When Hf0.5Zr0.5O2:Ba (Pca2₁, 3.12% cation-site substitution, 1.56% of O sites vacant for charge balance) (film orientation (001), 0% biaxial strain, Zr16Hf15BaO63 simulation cell, one quasi-random structure) is calculated with r2SCAN+rVV10 (remark: not checked against measurements), the cell parameter a is 5.272 Å, the unit-cell parameter b is 5.043 Å and the cell parameter c is 5.090 Å.
We ran r2SCAN+rVV10 on wurtzite AlN with Ca on 16.7% of the cation sites and Hf on 16.7% of the cation sites ((0001) film at +1% biaxial strain, one quasi-random Al32Ca8Hf8N48 cell) (remark: not checked against measurements) and found that its cell parameter a is 3.331 Å and its cell parameter c is 5.086 Å.
When GaN (wurtzite), Mg content 33.3% and Nb content 16.7% of cation sites (stress-free, Ga24Mg16Nb8N48 SQS supercell, one configuration) is calculated with r2SCAN+rVV10 (remark: not checked against measurements), the cell parameter a is 3.300 Å and the cell parameter c is 5.190 Å.
When rock-salt AlN doped with 12.5 at.% Sc (cation basis) (stress-free, Al42Sc6N48 SQS supercell, one configuration) is calculated with r2SCAN+rVV10, the cell parameter a is 4.104 Å.
When Ir (Fm-3m) (hydrostatic pressure fixed at 4 GPa) is calculated with DFT-r2SCAN, the unit-cell edge length a is 3.830 Å.
We ran DFT (LDA) on Pca2₁ Hf0.5Zr0.5O2 (film orientation (101), 0% biaxial strain, Hf16Zr16O64 simulation cell, one quasi-random structure) (remark: not checked against measurements) and found that its cell parameter a is 5.197 Å, its unit-cell parameter b is 4.997 Å and its cell parameter c is 5.013 Å.
When Bi2Zr (Pnnm) (unit cell chosen so that c < a < b) is calculated with DFT-r2SCAN (remark: without dispersion, so weakly bound layers or chains may lie too far apart), the unit-cell edge length a is 10.357 Å, the b-axis lattice constant is 15.617 Å and the cell parameter along the c axis is 4.047 Å.
When LiPtAl2 (Fm-3m) is calculated with DFT-r2SCAN, the unit-cell edge length a is 6.049 Å. Experiment gives LiPtAl2 (Fm-3m) a = 5.991 Å (diffraction).
When L12 Pd3La is calculated with RPBE, the unit-cell edge length a is 4.275 Å. In experiments on it, a = 4.228 Å (diffraction).
When Y/Nb co-substituted Pca2₁ ZrO2 (Y on 6.25% of cation sites, Nb on 6.25% of cation sites) (film orientation (001), -2% biaxial strain, Zr28Y2Nb2O64 simulation cell, one quasi-random structure) is calculated with DFT (LDA) (remark: not checked against measurements), the cell parameter a is 5.112 Å, the unit-cell parameter b is 4.923 Å and the cell parameter c is 5.115 Å.
We ran DFT-r2SCAN on rock-salt Al0.67Sc0.33N doped with 12.5 at.% Lu (cation basis) (stress-free, Al26Sc16Lu6N48 SQS supercell, one configuration) (remark: not checked against measurements) and found that its cell parameter a is 4.323 Å.
When the Sr5Ti4O13 member of the Ruddlesden-Popper homologous series ((001) film at 0% biaxial strain, space group Ccc2, the ideal Ruddlesden-Popper cell's axes a ≤ b) is calculated with DFT-PBEsol (remark: not checked against measurements), the lattice parameter along the a axis is 3.886 Å, the b lattice parameter is 3.886 Å, the unit-cell edge length c is 35.825 Å, the V_f.u. is 270.47 Å³ and the average cation–anion–cation bond angle between linked octahedra is 175.0 degrees.
When wurtzite Al0.75Sc0.25N doped with 8.33% Ga on the cation sites (film orientation (0001), +3% biaxial strain, Al32Sc12Ga4N48 simulation cell, one quasi-random structure) is calculated with DFT-r2SCAN (remark: not checked against measurements), the cell parameter a is 3.324 Å and the cell parameter c is 4.877 Å.
We ran DFT-PBEsol on HfO2:Be (Pca2₁, 3.12% cation-site substitution, 1.56% of O sites vacant for charge balance) (film orientation (111), +2% biaxial strain, Hf31BeO63 simulation cell, one quasi-random structure) (remark: not checked against measurements) and found that its cell parameter a is 5.275 Å, its unit-cell parameter b is 5.077 Å and its cell parameter c is 5.057 Å.
When Pt3Hf2 (I4/mmm) is calculated with DFT-r2SCAN (remark: the lattice has imaginary phonons at 295 K in one or more functionals), the unit-cell edge length a is 3.462 Å and the cell parameter along the c axis is 14.693 Å.
When GaN in the flat-layer P6_3/mmc-type hexagonal structure (planarity imposed), with Sr on 8.33% and Zr on 8.33% of cation sites (stress-free, Ga40Sr4Zr4N48 SQS supercell, one configuration) is calculated with DFT (LDA) (remark: not checked against measurements), the cell parameter a is 3.396 Å and the cell parameter c is 4.690 Å.
We ran r2SCAN+rVV10 on layered hexagonal phase of Ga0.75Sc0.25N with a lutetium cation fraction of 2.08%, constrained to stay flat (stress-free, Ga35Sc12LuN48 SQS supercell, one configuration) (remark: not checked against measurements) and found that its cell parameter a is 3.427 Å and its cell parameter c is 4.570 Å.
When AlN (wurtzite), Zn content 16.7% and Si content 16.7% of cation sites (film orientation (0001), -1% biaxial strain, Al32Zn8Si8N48 simulation cell, one quasi-random structure) is calculated with DFT-r2SCAN (remark: not checked against measurements), the cell parameter a is 3.072 Å and the cell parameter c is 5.032 Å.
When wurtzite AlN doped with 8.33% Sc on the cation sites (film orientation (0001), 0% biaxial strain, Al44Sc4N48 simulation cell, one quasi-random structure) is calculated with DFT-PBEsol (remark: not checked against measurements), the cell parameter a is 3.150 Å and the cell parameter c is 4.992 Å.
We ran DFT (LDA) on rock salt AlN with B on 16.7% of the cation sites (stress-free, one quasi-random Al40B8N48 cell) (remark: not checked against measurements) and found that its cell parameter a is 4.015 Å.
We ran DFT-PBEsol on ZrO2:Sc (Pca2₁, 6.25% cation-site substitution, 1.56% of O sites vacant for charge balance) (film orientation (111), +3% biaxial strain, Zr30Sc2O63 simulation cell, one quasi-random structure) (remark: not checked against measurements; the polar phase is strongly distorted) and found that its cell parameter a is 5.305 Å, its unit-cell parameter b is 5.109 Å and its cell parameter c is 5.127 Å.
We ran DFT-PBEsol on wurtzite AlN with In on 12.5% of the cation sites and La on 12.5% of the cation sites (stress-free, one quasi-random Al36In6La6N48 cell) (remark: not checked against measurements) and found that its cell parameter a is 3.265 Å and its cell parameter c is 5.214 Å.
We ran DFT (LDA) on Hf0.5Zr0.5O2:Ge (Pca2₁, Ge on 6.25% of cation sites) (film orientation (111), 0% biaxial strain, Hf15Zr15Ge2O64 simulation cell, one quasi-random structure) (remark: not checked against measurements) and found that its cell parameter a is 5.221 Å, its unit-cell parameter b is 4.968 Å and its cell parameter c is 4.996 Å.
We ran DFT-r2SCAN on wurtzite AlN doped with 25% Lu on the cation sites (stress-free, Al36Lu12N48 SQS supercell, one configuration) (remark: not checked against measurements) and found that its cell parameter a is 3.263 Å and its cell parameter c is 5.088 Å.
When Ga/Nb co-substituted Pca2₁ Hf0.5Zr0.5O2 (Ga on 12.5% of cation sites, Nb on 12.5% of cation sites) (stress-free, Hf12Zr12Ga4Nb4O64 SQS supercell, one configuration) is calculated with DFT-PBEsol (remark: not checked against measurements), the cell parameter a is 5.264 Å, the unit-cell parameter b is 4.978 Å and the cell parameter c is 5.021 Å.
When (Al, Sb) co-doped anatase TiO2 (4 Al_Ti + 4 Sb_Ti in 8 f.u.) (lowest-energy configuration found, relaxed to zero stress, space group P2/c, parent anatase axes with a ≤ b) is calculated with r2SCAN+rVV10 (remark: not checked against measurements), the lattice parameter along the a axis is 3.794 Å, the b lattice parameter is 3.794 Å, the unit-cell edge length c is 9.428 Å, the V_f.u. is 33.93 Å³ and the greatest deviation of any interaxial angle from 90° is 0.3 degrees.
When Zn0.67Mg0.33O:Y with compensating cation vacancies, layered hexagonal with the layers fixed flat, cation-site fractions 4.17% Y and 2.08% vacant (stress-free, Zn29Mg16Y2O48 SQS supercell, one configuration) is calculated with DFT-PBEsol (remark: not checked against measurements), the cell parameter a is 3.468 Å and the cell parameter c is 4.381 Å.
We ran DFT-PBEsol on Si-doped rocksalt GaN with Si on 12.5% of cation sites and charge-compensating cation vacancies on 4.17% (stress-free, Ga40Si6N48 SQS supercell, one configuration) (remark: not checked against measurements) and found that its cell parameter a is 4.189 Å.
We ran DFT-r2SCAN on wurtzite AlN doped with 8.33% Y on the cation sites (film orientation (0001), -3% biaxial strain, Al44Y4N48 simulation cell, one quasi-random structure) (remark: not checked against measurements) and found that its cell parameter a is 3.075 Å and its cell parameter c is 5.129 Å.
When Sc/Ta co-substituted Pca2₁ ZrO2 (Sc on 12.5% of cation sites, Ta on 12.5% of cation sites) (stress-free, Zr24Sc4Ta4O64 SQS supercell, one configuration) is calculated with DFT (LDA) (remark: not checked against measurements), the cell parameter a is 5.187 Å, the unit-cell parameter b is 4.982 Å and the cell parameter c is 5.004 Å.
We ran DFT-r2SCAN on layered hexagonal phase of GaN with a scandium cation fraction of 16.7%, constrained to stay flat (lattice-matched in plane to wurtzite (0001), biaxially strained by +3%, one SQS supercell (Ga40Sc8N48)) (remark: not checked against measurements) and found that its cell parameter a is 3.339 Å and its cell parameter c is 4.726 Å.
We ran DFT-r2SCAN on wurtzite AlN with Sb on 33.3% of the cation sites (stress-free, one quasi-random Al32Sb16N48 cell) (remark: not checked against measurements) and found that its cell parameter a is 3.279 Å and its cell parameter c is 5.353 Å.